First-principles data

We ran DFT (PBEsol) on Ta3N5 (space group Cmcm, no. 63) (-3% (001) biaxial strain) and found that its lattice parameter a is 3.767 Å, its lattice constant b is 9.916 Å, its lattice parameter c is 10.51 Å, its crystal density is 10.37 g/cm³, its mean nearest-neighbor separation is 1.960 Å and its d_min(N–first shell) is 1.921 Å. In experiments on Ta3N5 (Cmcm), a = 3.886, b = 10.212, c = 10.262 Å (diffraction, on the paper's own axes). In experiments on unstrained Ta3N5 (Cmcm), the density is 9.85 g/cm³.
We ran DFT (r2SCAN) on Sr2ScNbO6 (space group P4/mmm) and found that its lattice parameter a is 4.051 Å, its lattice parameter c is 8.145 Å, its crystal density is 5.083 g/cm³ and its mean nearest-neighbor separation is 2.135 Å.
When HfNi2Si2 (space group I4/mmm, no. 139) is calculated with DFT (PBE), the lattice parameter a is 3.752 Å, the lattice parameter c is 9.689 Å, the crystal density is 8.570 g/cm³ and the mean nearest-neighbor separation is 2.391 Å.
When ordered Sn0.5Ge0.25Si0.25O2 (space group Cmmm, no. 65) (uniaxially strained by +2.4% along [001]) is calculated with DFT (PBEsol), the lattice parameter a is 6.295 Å, the lattice constant b is 6.458 Å, the lattice parameter c is 6.167 Å, the crystal density is 6.175 g/cm³, the mean nearest-neighbor separation is 1.868 Å and the d_min(Ge–first shell) is 1.843 Å.
We ran PBE+D3(BJ) on ordered WS0.5Se1.5 (space group P2/m, no. 10) (+2% (001) biaxial strain) and found that its lattice parameter a is 5.733 Å, its lattice constant b is 3.314 Å, its lattice parameter c is 12.56 Å, its crystal density is 8.858 g/cm³, its mean nearest-neighbor separation is 2.483 Å and its d_min(S–first shell) is 2.417 Å.
We ran DFT (PBE) on AgAu2 (space group Cmcm, no. 63) (-1% (001) biaxial strain) and found that its lattice parameter a is 4.131 Å, its lattice constant b is 12.24 Å, its lattice parameter c is 4.217 Å, its crystal density is 15.63 g/cm³, its mean nearest-neighbor separation is 2.898 Å and its d_min(Ag–first shell) is 2.897 Å.
When hexagonal TaB2 (external pressure of 6 GPa) is calculated with DFT (PBE), the lattice parameter a is 3.078 Å, the lattice parameter c is 3.302 Å, the crystal density is 12.41 g/cm³, the mean nearest-neighbor separation is 1.993 Å, the d_min(Ta–first shell) is 2.426 Å and the longest Ta–X distance (X = first-shell neighbor) is 2.426 Å. Experiment gives TaB2 (hexagonal, P6/mmm) at ambient pressure a = 3.078 Å and a density of 12620 kg/m³, or 12.62 g/cm³.
When VMoN2 (space group P6_3/mmc, no. 194) (+1.6% (0001) biaxial strain) is calculated with DFT (PBE), the lattice parameter a is 2.840 Å, the lattice parameter c is 10.97 Å, the crystal density is 7.580 g/cm³, the mean nearest-neighbor separation is 2.111 Å, the d_min(V–first shell) is 2.084 Å and the longest V–X distance (X = first-shell neighbor) is 2.084 Å.
When La2Sb (space group I4/mmm, no. 139) (+2% (001) biaxial strain) is calculated with DFT (PBE), the lattice parameter a is 4.746 Å, the lattice parameter c is 18.00 Å, the crystal density is 6.547 g/cm³, the mean nearest-neighbor separation is 3.332 Å, the d_min(Sb–first shell) is 3.321 Å and the longest Sb–X distance (X = first-shell neighbor) is 3.432 Å. As measured, unstrained La2Sb (I4/mmm) has a = 4.626, c = 18.06 Å (powder, 298 K, X-ray diffraction) and a density of 6.87 g/cm³ (298 K, X-ray density).
When InAlO3 (space group R3c) is calculated with DFT (PBEsol), the lattice parameter a is 5.153 Å, the lattice parameter c is 13.37 Å, the crystal density is 6.148 g/cm³, the mean nearest-neighbor separation is 1.938 Å, the d_min(O–first shell) is 1.898 Å and the longest O–X distance (X = first-shell neighbor) is 2.278 Å.
When an isolated sheet of Bi3SbTe6 is calculated with DFT (PBE), the lattice parameter a is 4.397 Å, the lattice constant b is 7.629 Å, the mean nearest-neighbor separation is 3.083 Å and the z_max − z_min of the atomic positions is 7.555 Å.
We ran DFT (PBE) on Zr2NbN3 (space group P-3m1, no. 164) (+1.2% (11-20) biaxial strain) and found that its lattice parameter a is 3.235 Å, its lattice parameter c is 7.918 Å, its crystal density is 7.423 g/cm³, its mean nearest-neighbor separation is 2.262 Å, its d_min(Nb–first shell) is 2.244 Å and its longest Nb–X distance (X = first-shell neighbor) is 2.267 Å.
When Sr2RuSnO6 (space group I4/m, no. 87) (-0.8% (001) biaxial strain) is calculated with DFT (PBEsol), the lattice parameter a is 5.542 Å, the lattice parameter c is 8.167 Å, the crystal density is 6.501 g/cm³, the mean nearest-neighbor separation is 2.102 Å, the d_min(Sn–first shell) is 2.038 Å and the longest Sn–X distance (X = first-shell neighbor) is 2.086 Å.
We ran DFT (PBE) on TaNbO5 (space group Pmn21) (+3% uniaxial strain along [001]) and found that its lattice parameter a is 3.802 Å, its lattice constant b is 3.930 Å, its lattice parameter c is 13.46 Å, its crystal density is 5.845 g/cm³, its mean nearest-neighbor separation is 1.894 Å and its d_min(O–first shell) is 1.805 Å.
When MgNb2O6 (space group P42/mnm) is calculated with DFT (PBE), the lattice parameter a is 4.777 Å, the lattice parameter c is 9.226 Å, the crystal density is 4.829 g/cm³ and the mean nearest-neighbor separation is 2.002 Å. In the lab, MgNb2O6 (columbite, Pbcn) shows a density of 5.04 g/cm³.
When NbW2ReS8 (space group Pmm2, no. 25) (-0.8% (010) biaxial strain) is calculated with r2SCAN+D3(BJ), the lattice parameter a is 3.210 Å, the lattice constant b is 12.01 Å, the lattice parameter c is 5.509 Å, the crystal density is 7.064 g/cm³, the mean nearest-neighbor separation is 2.397 Å and the d_min(W–first shell) is 2.396 Å.
We ran r2SCAN+D3(BJ) on Hf2ZrSe4Te2 (space group P3m1, no. 156) (+2% (0001) biaxial strain) and found that its lattice parameter a is 3.892 Å, its lattice parameter c is 19.01 Å, its crystal density is 6.788 g/cm³, its mean nearest-neighbor separation is 2.757 Å, its d_min(Te–first shell) is 2.863 Å and its longest Te–X distance (X = first-shell neighbor) is 2.864 Å.
When Ti3ReS8 (space group P-6m2, no. 187) (external pressure of 0.5 GPa) is calculated with PBE+D3(BJ), the lattice parameter a is 3.271 Å, the lattice parameter c is 22.99 Å, the crystal density is 4.569 g/cm³, the mean nearest-neighbor separation is 2.410 Å and the average of the 6 shortest interatomic distances from the Ti site is 2.418 Å.
When NiAgAl2 (space group R3m, no. 160) (+3% (0001) biaxial strain) is calculated with DFT (PBE), the lattice parameter a is 2.939 Å, the lattice parameter c is 25.14 Å, the crystal density is 5.844 g/cm³, the mean nearest-neighbor separation is 2.596 Å, the d_min(Ni–first shell) is 2.429 Å and the longest Ni–X distance (X = first-shell neighbor) is 2.429 Å.
We ran rev-vdW-DF2 on Ge3Ta5C5Sn3 (space group P3m1, no. 156) (external pressure of 4 GPa) and found that its lattice parameter a is 3.289 Å, its lattice parameter c is 29.29 Å, its crystal density is 9.312 g/cm³, its mean nearest-neighbor separation is 2.212 Å, its d_min(Ta–first shell) is 2.029 Å and its longest Ta–X distance (X = first-shell neighbor) is 2.738 Å.
We ran DFT-LDA on cubic HfO2 and found that its lattice parameter a is 4.985 Å, its crystal density is 11.29 g/cm³ and its mean nearest-neighbor separation is 2.159 Å. Measurements on it find a = 5.12 Å (fluorite) and a density of 10.3 g/cm³ (fluorite, high-temperature phase).
We ran DFT (r2SCAN) on HfNb2N3 (space group P2/m, no. 10) (external pressure of 10 GPa) and found that its lattice parameter a is 5.422 Å, its lattice constant b is 3.107 Å, its lattice parameter c is 7.601 Å, its crystal density is 10.54 g/cm³, its mean nearest-neighbor separation is 2.180 Å and its d_min(Hf–first shell) is 2.169 Å.
When Fe2CoPd (space group Pmmm, no. 47) is calculated with DFT (PBEsol), the lattice parameter a is 2.657 Å, the lattice constant b is 3.405 Å, the lattice parameter c is 5.338 Å, the crystal density is 9.526 g/cm³ and the mean nearest-neighbor separation is 2.488 Å.
We ran DFT (PBEsol) on ZrGe (space group Pnma, no. 62) and found that its lattice parameter a is 7.017 Å, its lattice constant b is 3.893 Å, its lattice parameter c is 5.363 Å, its crystal density is 7.430 g/cm³ and its mean nearest-neighbor separation is 2.678 Å.
We ran DFT (PBE) on ordered In1.5Al0.5O3 (space group R3, no. 146) and found that its lattice parameter a is 5.387 Å, its lattice parameter c is 14.24 Å, its crystal density is 6.504 g/cm³ and its mean nearest-neighbor separation is 2.014 Å.
When rock-salt HfN (space group Fm-3m) is calculated with DFT (PBEsol), the lattice parameter a is 4.507 Å, the crystal density is 13.97 g/cm³, the mean nearest-neighbor separation is 2.253 Å, the d_min(N–first shell) is 2.253 Å and the longest N–X distance (X = first-shell neighbor) is 2.253 Å. In experiments on HfN (Fm-3m), a = 4.51 Å (cubic, combustion-synthesized powder) and the density is 13.9 g/cm³ (cubic).
When ordered Si0.5Ge0.5 (space group Cm, no. 8) (uniaxially strained by -3% along [100]) is calculated with DFT-LDA, the lattice parameter a is 14.04 Å, the lattice constant b is 3.905 Å, the lattice parameter c is 9.375 Å, the crystal density is 4.063 g/cm³, the mean nearest-neighbor separation is 2.350 Å and the d_min(Si–first shell) is 2.327 Å.
When NbWS4 (space group P-3m1, no. 164) (-2.25% (0001) biaxial strain) is calculated with PBE+D3(BJ), the lattice parameter a is 3.152 Å, the lattice parameter c is 24.15 Å, the crystal density is 6.474 g/cm³, the mean nearest-neighbor separation is 2.420 Å, the d_min(Nb–first shell) is 2.434 Å and the longest Nb–X distance (X = first-shell neighbor) is 2.436 Å.
When Ba3Ti2SnO9 (space group Cmmm, no. 65) (uniaxially strained by -1.2% along [100]) is calculated with DFT (r2SCAN), the lattice parameter a is 5.640 Å, the lattice constant b is 17.16 Å, the lattice parameter c is 4.064 Å, the crystal density is 6.507 g/cm³, the mean nearest-neighbor separation is 2.150 Å and the d_min(Ba–first shell) is 2.780 Å.
When delafossite-type CuTaN2 (uniaxially strained by -1% along [1-100]) is calculated with DFT (r2SCAN), the lattice parameter a is 3.121 Å, the lattice parameter c is 17.47 Å, the crystal density is 9.160 g/cm³, the mean nearest-neighbor separation is 1.910 Å, the d_min(Cu–first shell) is 1.850 Å and the longest Cu–X distance (X = first-shell neighbor) is 1.850 Å. In experiments on unstrained CuTaN2 (R-3m), a = 3.136, c = 17.438 Å (powder).
We ran DFT (PBEsol) on Hf2WMo2C5 (space group R-3m, no. 166) (-1% (0001) biaxial strain) and found that its lattice parameter a is 3.120 Å, its lattice parameter c is 38.46 Å, its crystal density is 12.18 g/cm³, its mean nearest-neighbor separation is 2.194 Å, its d_min(C–first shell) is 2.161 Å and its longest C–X distance (X = first-shell neighbor) is 2.269 Å.
We ran rev-vdW-DF2 on BN (space group P-6m2, no. 187) and found that its lattice parameter a is 2.511 Å, its lattice parameter c is 6.478 Å, its crystal density is 2.331 g/cm³, its mean nearest-neighbor separation is 1.449 Å and its minimum distance from B to any other atom is 1.449 Å. In the lab, it shows a = 2.504, c = 6.674 Å (α-BN, graphite type). In the lab, BN (phase not stated) shows a density of 2.2 g/cm³ (293 K).